Simulation summary

When trigonal Ti2Si3C5 (P3m1, #156) is calculated with PET-MAD-S 1.6 (machine-learned potential) (remark: without LO-TO splitting), the highest phonon wavenumber at q = 0 (without LO–TO splitting) is 895 cm-1.
We ran PBEsol on hexagonal Ir3EuB2 (P6/mmm, #191) (remark: without LO-TO splitting) and found that its highest phonon wavenumber at q = 0 (without LO–TO splitting) is 645 cm-1.
When tetragonal CoAgCuBr4 (I-4, #82) (+3% uniaxial strain along [110]) is calculated with SOGGA (remark: without LO-TO splitting), the highest phonon wavenumber at q = 0 (without LO–TO splitting) is 245 cm-1.
We ran HISS on B2 CuPd (Pm-3m, #221) (remark: without LO-TO splitting) and found that its highest phonon wavenumber at q = 0 (without LO–TO splitting) is 210 cm-1.
We ran SevenNet-0 (machine-learned potential) on monoclinic AlAuCsF6 (C2, #5) (remark: without LO-TO splitting) and found that its highest phonon wavenumber at q = 0 (without LO–TO splitting) is 588 cm-1.
We ran PET-OMAD-S+D3(BJ) (machine-learned potential) on trigonal Al3In3Sb2As4 (P3m1, #156) (at 2 GPa) (remark: without LO-TO splitting) and found that its highest phonon wavenumber at q = 0 (without LO–TO splitting) is 379 cm-1.
We ran HSE06 on ScHfZr2 (P4/mmm) (remark: without LO-TO splitting) and found that its highest phonon wavenumber at q = 0 (without LO–TO splitting) is 190 cm-1.
When tetragonal ScCeSi (I4/mmm, #139) is calculated with PBEsol (remark: without LO-TO splitting), the highest phonon wavenumber at q = 0 (without LO–TO splitting) is 272 cm-1.
When Ba2La2O5 (C2/m) is calculated with MACE-MPA-0 (machine-learned potential) (remark: without LO-TO splitting), the highest phonon wavenumber at q = 0 (without LO–TO splitting) is 448 cm-1.
We ran PET-OMat-S+D3(BJ) (machine-learned potential) on ZrTe2S6 (C2/m) (-3% biaxial strain in the (001) plane, other dimensions held) (remark: without LO-TO splitting) and found that its highest phonon wavenumber at q = 0 (without LO–TO splitting) is 320 cm-1.
When monoclinic Ag2PtNiO4 (P2/m, #10) (+1.5% uniaxial strain along [010]) is calculated with HSE06 (remark: without LO-TO splitting), the highest phonon wavenumber at q = 0 (without LO–TO splitting) is 732 cm-1.
We ran GFN1-xTB (tight binding) on orthorhombic InB4P5 (Imm2, #44) (remark: doubtful: it relaxed to a cell whose proportions differ from the given one's by over 8%; without LO-TO splitting) and found that its highest phonon wavenumber at q = 0 (without LO–TO splitting) is 761 cm-1.
When trigonal ordered Ba0.5Sr0.5AgP (P-3m1, #164) (-1.2% biaxial strain in the (0001) plane) is calculated with PET-MAD-S 1.6 (machine-learned potential) (remark: without LO-TO splitting), the highest phonon wavenumber at q = 0 (without LO–TO splitting) is 237 cm-1.
When trigonal Mo3S2Te4 (P3m1, #156) is calculated with rVV10 (remark: without LO-TO splitting), the highest phonon wavenumber at q = 0 (without LO–TO splitting) is 322 cm-1.
When Na3InP2 (Ibam) (-3% biaxial strain in the (001) plane) is calculated with r²SCAN (remark: without LO-TO splitting), the highest phonon wavenumber at q = 0 (without LO–TO splitting) is 300 cm-1.
We ran PBEsol on hexagonal SnHgYb (P63mc, #186) (+2% biaxial strain in the (0001) plane, other dimensions held) (remark: without LO-TO splitting) and found that its highest phonon wavenumber at q = 0 (without LO–TO splitting) is 128 cm-1.
When orthorhombic PdTa (Pmma, #51) is calculated with r²SCAN (remark: without LO-TO splitting), the highest phonon wavenumber at q = 0 (without LO–TO splitting) is 197 cm-1.
When orthorhombic ordered In1.5Ga0.5O3 (Cmc21, #36) (at 12 GPa) is calculated with PBEsol (remark: without LO-TO splitting), the highest phonon wavenumber at q = 0 (without LO–TO splitting) is 709 cm-1.
When tetragonal barium yttrium tantalate (I4/m, #87) is calculated with PET-MAD-S 1.6 (machine-learned potential) (remark: without LO-TO splitting), the highest phonon wavenumber at q = 0 (without LO–TO splitting) is 798 cm-1.
We ran r²SCAN on orthorhombic ordered Ga0.75Al0.25Sb (Amm2, #38) (remark: without LO-TO splitting) and found that its highest phonon wavenumber at q = 0 (without LO–TO splitting) is 324 cm-1.
We ran PET-MAD-S 1.6 (machine-learned potential) on NbNiPt (C2/c) (remark: without LO-TO splitting) and found that its highest phonon wavenumber at q = 0 (without LO–TO splitting) is 288 cm-1.
We ran PET-MAD-S 1.6 (machine-learned potential) on Ag2AlAsS4 (P1) (+1.6% biaxial strain in the (001) plane) (remark: without LO-TO splitting) and found that its highest phonon wavenumber at q = 0 (without LO–TO splitting) is 496 cm-1.
When α-quartz SiO2 (P3221) (+1% biaxial strain in the (0001) plane) is calculated with PBEsol (remark: without LO-TO splitting), the highest phonon wavenumber at q = 0 (without LO–TO splitting) is 1137 cm-1. In the lab, unstrained SiO2 (P3221) shows a highest zone-centre phonon of 1157 cm⁻¹ (1.5 K, infrared reflectivity fit).
We ran PBEsol on cubic calcium fluorotitanate (Fm-3m, #225) (+1% uniaxial strain along [110]) (remark: without LO-TO splitting) and found that its highest phonon wavenumber at q = 0 (without LO–TO splitting) is 640 cm-1.
We ran MACE-MPA-0 (machine-learned potential) on rhombohedral Zn2CdBeS4 (R3m, #160) (remark: without LO-TO splitting) and found that its highest phonon wavenumber at q = 0 (without LO–TO splitting) is 545 cm-1.
We ran rVV10 on Au4H4SeS3 (Cm) (-2.4% biaxial strain in the (100) plane) (remark: without LO-TO splitting) and found that its highest phonon wavenumber at q = 0 (without LO–TO splitting) is 2421 cm-1.
When ZrTeS4 (P2/m) (+1.8% shear strain between [100] and [010]) is calculated with LDA (remark: without LO-TO splitting), the highest phonon wavenumber at q = 0 (without LO–TO splitting) is 319 cm-1.
We ran HSE06 on cubic ordered Mg0.75Cd0.25 (Fm-3m, #225) (remark: without LO-TO splitting) and found that its highest phonon wavenumber at q = 0 (without LO–TO splitting) is 229 cm-1.
When rhombohedral SnAg2Cl6 (R-3, #148) is calculated with PET-MAD-S 1.6 (machine-learned potential) (remark: without LO-TO splitting), the highest phonon wavenumber at q = 0 (without LO–TO splitting) is 292 cm-1.
We ran LDA on trigonal silver aluminum disulfide (P3m1, #156) (+1% biaxial strain in the (10-10) plane) (remark: without LO-TO splitting) and found that its highest phonon wavenumber at q = 0 (without LO–TO splitting) is 448 cm-1.
We ran PBEsol on hexagonal Al3Cu2PtZr3 (P-62m, #189) (remark: without LO-TO splitting) and found that its highest phonon wavenumber at q = 0 (without LO–TO splitting) is 356 cm-1.
We ran MACE-MPA-0 (machine-learned potential) on hexagonal Ga2CuAuO4 (P-6m2, #187) (remark: without LO-TO splitting) and found that its highest phonon wavenumber at q = 0 (without LO–TO splitting) is 638 cm-1.